OICl [R-3, No. 148] was studied in RPBE+D3, where its calculated E$_g$ (direct) equals 1.476 eV.

Within PET-OMat-S (machine-learned potential), MgZnO$_2$ [R-3m, No. 166] (under biaxial strain of +0.75% in the (0001) plane) is found to have a lowest ω$_{opt}$(Γ) (< 0 if imaginary) of 150.0 1/cm.

CuGaW2O8 [P2] was studied in DFT-PBEsol, where its incompressibility equals 175 GPa.

NbHfSr2O6 [I4/m, No. 87] (-1.5% (100) biaxial strain) was studied in DFT-PBE, where its calculated band gap equals 0.00 eV.

Within DFT (LDA), CuZn$_7$C$_2$ [P4/mmm, No. 123] is found to have a mass per unit volume of 7.004 g/cm^3, an average nearest-neighbor distance of 2.148 Å, a unit-cell parameter a of 5.765 Å, a c lattice constant of 3.890 Å and an average distance from the Zn site to its first coordination shell of 2.598 Å.

CaPbPt$_3$O$_8$ [R3m, No. 160] (+3% axial strain in the [11-20] direction) was studied in DFT (LDA), where its avg. transverse strain ε$_T$ equals -1.213 %.

TiSe$_2$ [P4$_2$/nmc, No. 137] (2 GPa) was studied in DFT-r2SCAN (remark: doubtful: the gap is so narrow that the bands may be crossed or inverted), where its calculated E$_g$ (direct) equals 0.123 eV. In experiments on TiSe2 (P-3c1), the band gap is 0.11 eV (film, 2 layers, 10 K, ARPES).

Bi$_2$Sb$_2$Se$_3$Te$_3$ [Pm, No. 6] (under biaxial strain of -1% in the (001) plane) was studied in DFT-HSE06, where its calculated E$_g$ (direct) equals 0.497 eV.

PdPtGeSi [Pm] was studied in DFT-PBEsol, where its mass per unit volume equals 10.84 g/cm^3, its average nearest-neighbor distance equals 2.461 Å, its unit-cell parameter a equals 5.692 Å, its cell length b equals 3.571 Å, its c lattice constant equals 6.065 Å and its conventional unit-cell parameter β equals 90.02 °.

In$_4$Se$_3$S [P3m1, No. 156] was studied in MACE-MPA-0+D3(BJ) (machine-learned potential), where its V/N equals 29.4 A^3/atom.

NbW$_2$SiGe$_5$ [Cm, No. 8] was studied in DFT-PBE, where its density of states N(E) averaged over approximately E$_F$ ± 0.2 eV equals 0.313 states/eV per atom.

Within PBE+D3(BJ), WTaS4 [P-6m2] is found to have a calculated band gap of 0.00 eV.